Simulation summary

HSE06 gives rhombohedral MnNiTe in R3m a largest spin moment on one atom of 4.286 μB.
WC gives rhombohedral NiZrO3 in R-3 a largest spin moment on one atom of 1.554 μB.
HSE06 gives rhombohedral CaSb2RuO6 in R3 (-4.5% uniaxial strain along [0001], other dimensions held) a largest spin moment on one atom of 1.534 μB.
r²SCAN+rVV10 predicts that rhombohedral BaCoC2O6 in R-3m (spins alternating (10-11) planes) has a largest spin moment on one atom of 2.656 μB.
r2SCAN gives KFeF6 in R-3 a largest spin moment on one atom of 2.505 μB and a median energy of the optical transitions of 4.712 eV.
HSE06 gives β-Mn2V2O7 in C2/m a largest spin moment on one atom of 4.385 μB. Experimentally, Mn2V2O7 (alpha, triclinic, P-1) has an ordered moment of 5.19 μB (single crystal, for Mn, 4 K, single-crystal neutron diffraction refinement).
LDA predicts that Co2Ir3Al4 in Pmmm (spins parallel) has a largest spin moment on one atom of 1.537 μB.
BEEF-vdW gives Ca2MnN3 in P-1 a largest spin moment on one atom of 0.830 μB.
LDA+U predicts that Cu2CoCrO4 in P-3m1 (spins up-up-down) has a largest spin moment on one atom of 2.481 μB and an energy relative to the parallel start of 0.086 meV per Cr atom.
PBE0 gives rhombohedral Mg3ZnV2O8 in R-3m a largest spin moment on one atom of 1.088 μB.
mBEEF gives CuMoO4-III a largest spin moment on one atom of 0.689 μB.
HSE06 predicts that CrTiBr5 in Immm has a largest spin moment on one atom of 3.731 μB.